{"compound": "PbFCl-type CaHCl", "space_group": "P4/nmm", "system": "neutral Cl vacancy, 48-atom cell", "method": "DD-r2SCANH", "calculated largest energy gap near the Fermi level [eV]": 3.444, "calculated HOMO-LUMO gap [eV]": 2.361, "total spin magnetic moment of the cell [μ_B]": 1, "maximum spin magnetic moment on a single atom [μ_B]": 0.024}
{"compound": "LiH2AsOF6", "space_group": "Imma", "system": "neutral point defect V_F (site 1 of 2), 44-atom host supercell", "method": "DD-RSH-CAM", "remark": "doubtful", "calculated largest energy gap near the Fermi level [eV]": 6.683}
{"compound": "TeO3 (tellurium trioxide)", "space_group": "R-3c", "method": "DD-r2SCANH", "calculated largest energy gap near the Fermi level [eV]": 3.636, "calculated HOMO-LUMO gap [eV]": 3.636, "experimental value": "optical gap = 3.1 eV (at an unstated temperature, by diffuse reflectance)"}
{"compound": "YSeF", "space_group": "P63/mmc", "system": "I substituting for Se, 1 in 8", "method": "LAK", "calculated largest energy gap near the Fermi level [eV]": 2.423, "calculated HOMO-LUMO gap [eV]": 0.000}
{"compound": "ordered Cd0.25Zn0.75S0.25Te0.75", "space_group": "Pmm2", "method": "LDA", "calculated largest energy gap near the Fermi level [eV]": 0.547, "calculated HOMO-LUMO gap [eV]": 0.547}
{"compound": "Sc6IrO12", "space_group": "R-3", "system": "neutral Ir interstitial, 38-atom cell", "method": "TM", "calculated largest energy gap near the Fermi level [eV]": 1.557, "calculated HOMO-LUMO gap [eV]": 0.000}
{"compound": "Ga2Ca2O5", "space_group": "Ima2", "system": "point defect Cd_Ca, on 1 of 8 sublattice sites", "method": "vdW-DF2", "calculated largest energy gap near the Fermi level [eV]": 2.204, "calculated HOMO-LUMO gap [eV]": 2.204}
{"compound": "CdSnO3 (cadmium metastannate)", "space_group": "Pnma", "method": "r2SCAN", "calculated largest energy gap near the Fermi level [eV]": 1.618, "calculated HOMO-LUMO gap [eV]": 1.618, "experimental value": "band gap = 3.0 eV (powder)"}
{"compound": "ordered GeS0.25Te0.75", "space_group": "Cm", "method": "HISS+SOC", "calculated largest energy gap near the Fermi level [eV]": 0.428, "calculated HOMO-LUMO gap [eV]": 0.428}
{"compound": "BeCdGeO4", "space_group": "I-4", "system": "Bi substituting for Ge, 1 in 5", "method": "r2SCAN", "calculated largest energy gap near the Fermi level [eV]": 1.167, "calculated HOMO-LUMO gap [eV]": 0.231}
{"compound": "RbCaH3 (rubidium calcium hydride)", "space_group": "Pm-3m", "system": "point defect Y_Ca, 25% Y doping", "method": "N12-SX", "calculated largest energy gap near the Fermi level [eV]": 3.811, "calculated HOMO-LUMO gap [eV]": 0.000}
{"compound": "ordered GaP0.625Sb0.375", "space_group": "R3", "method": "HSE06", "calculated largest energy gap near the Fermi level [eV]": 0.245, "calculated HOMO-LUMO gap [eV]": 0.245}
{"compound": "Mg2SiO4 (magnesium orthosilicate)", "space_group": "Cmc21", "system": "point defect Co_Si, on 1 of 10 sublattice sites", "method": "HISS", "calculated largest energy gap near the Fermi level [eV]": 3.610, "calculated HOMO-LUMO gap [eV]": 3.610, "total spin magnetic moment of the cell [μ_B]": 1, "maximum spin magnetic moment on a single atom [μ_B]": 1.002, "experimental value": "undoped Mg2SiO4 (forsterite, Pnma): band gap = 8.4 eV (single crystal)"}
{"compound": "Sn2SrSe3", "space_group": "P-3m1", "method": "r2SCANh", "calculated largest energy gap near the Fermi level [eV]": 0.942, "calculated HOMO-LUMO gap [eV]": 0.942}
{"compound": "Li2CsSb", "space_group": "Pmmn", "method": "HSE06", "calculated largest energy gap near the Fermi level [eV]": 1.384, "calculated HOMO-LUMO gap [eV]": 1.384}
{"compound": "ordered Cd0.5Zn0.5Se0.5Te0.5", "space_group": "Cc", "system": "point defect Hg_Zn, on 1 of 8 sublattice sites", "method": "HSE06", "calculated largest energy gap near the Fermi level [eV]": 1.561, "calculated HOMO-LUMO gap [eV]": 1.561}
{"compound": "Pb6S2Se3Te", "space_group": "P3m1", "method": "HSE06", "calculated largest energy gap near the Fermi level [eV]": 0.873, "calculated HOMO-LUMO gap [eV]": 0.873}
{"compound": "ordered Sn0.375Si0.625", "space_group": "P-4m2", "system": "point defect Ga_Sn (site 2 of 2), on 1 of 12 sublattice sites", "method": "TASK", "calculated largest energy gap near the Fermi level [eV]": 0.448, "calculated HOMO-LUMO gap [eV]": 0.000}
{"compound": "Sc2Sr3O5Te", "space_group": "P4/mmm", "system": "point defect P_O (4-fold site), 5% P doping", "method": "MGGAC", "calculated largest energy gap near the Fermi level [eV]": 2.757, "calculated HOMO-LUMO gap [eV]": 0.000}
{"compound": "La3Y2ScO9", "space_group": "Cm", "system": "Lu substituting for Y (site 2 of 2), 1 in 4", "method": "HSE06", "calculated largest energy gap near the Fermi level [eV]": 5.252, "calculated HOMO-LUMO gap [eV]": 5.252}
{"compound": "4H-tin disulfide", "system": "point defect Te_Sn, on 1 of 18 sublattice sites", "method": "rVV10", "calculated largest energy gap near the Fermi level [eV]": 0.774, "calculated HOMO-LUMO gap [eV]": 0.774, "experimental value": "undoped SnS2 (4-layer polytype, P63mc): band gap = 2.22 eV (optical absorption)"}
{"compound": "Ga3Al4As7", "space_group": "Imm2", "system": "Te substituting for As (site 2 of 4), 1 in 14", "method": "N12", "calculated largest energy gap near the Fermi level [eV]": 1.156, "calculated HOMO-LUMO gap [eV]": 0.000}
{"compound": "AgAuS2", "space_group": "P21/c", "system": "Se substituting for S (3-fold site), 3.12% Se", "method": "PBE0", "calculated largest energy gap near the Fermi level [eV]": 1.874, "calculated HOMO-LUMO gap [eV]": 1.874}
{"compound": "CoIrV2Ge2", "space_group": "Pm", "system": "point defect Pd_Ir (site 3 of 4), on 1 of 8 sublattice sites", "method": "HSE06", "calculated largest energy gap near the Fermi level [eV]": 1.206, "calculated HOMO-LUMO gap [eV]": 0.000}
{"compound": "SnCaN2", "space_group": "R-3m", "system": "neutral point defect V_Sn, 28-atom host supercell", "method": "DD-r2SCANH", "calculated largest energy gap near the Fermi level [eV]": 1.201, "calculated HOMO-LUMO gap [eV]": 0.000, "total spin magnetic moment of the cell [μ_B]": 4, "maximum spin magnetic moment on a single atom [μ_B]": 0.462, "experimental value": "undoped SnCaN2 (R-3m): band gap = 2.3 eV (UV-vis diffuse reflectance)"}
{"compound": "stannite CdCu2GeTe4", "system": "point defect Au_Cu, on 1 of 8 sublattice sites", "method": "PBE0", "remark": "doubtful", "calculated largest energy gap near the Fermi level [eV]": 1.099}
{"compound": "wurtzite aluminum nitride", "system": "vanadium substituting for Al, on 1 of 36 sublattice sites", "method": "PBEsol", "calculated largest energy gap near the Fermi level [eV]": 2.676, "calculated HOMO-LUMO gap [eV]": 0.848, "experimental value": "undoped AlN (wurtzite, P63mc): band gap = 6.2 eV (300 K, direct)"}
{"compound": "rutile germania", "system": "point defect Te_O, on 1 of 32 sublattice sites", "method": "HLE17", "calculated largest energy gap near the Fermi level [eV]": 0.722, "calculated HOMO-LUMO gap [eV]": 0.722, "experimental value": "undoped GeO2 (rutile, P42/mnm): optical gap = 5.35 eV (direct-allowed transition)"}
{"compound": "MnMg5S6", "space_group": "C2/m", "system": "neutral point defect V_Mg (site 2 of 3), 36-atom host supercell", "method": "PBEsol", "calculated largest energy gap near the Fermi level [eV]": 0.285, "calculated HOMO-LUMO gap [eV]": 0.060}
{"compound": "Al4In2N3P3", "space_group": "P3m1", "method": "HSE06", "calculated largest energy gap near the Fermi level [eV]": 0.213, "calculated HOMO-LUMO gap [eV]": 0.213}
{"compound": "MgNi2O5", "space_group": "C2221", "system": "neutral O vacancy (next to 2 Mg and 2 Ni), 32-atom cell", "method": "HISS", "remark": "doubtful: the cells may be in different spin or electronic states, so their differences needn't come from the stated change", "calculated largest energy gap near the Fermi level [eV]": 0.745, "calculated HOMO-LUMO gap [eV]": 0.745, "maximum spin magnetic moment on a single atom [μ_B]": 1.748}
{"compound": "kesterite-type copper zinc germanium sulfide", "method": "HSE06", "calculated largest energy gap near the Fermi level [eV]": 1.962, "calculated HOMO-LUMO gap [eV]": 1.962, "experimental value": "band gap = 2.07 eV (300 K, optical transmission)"}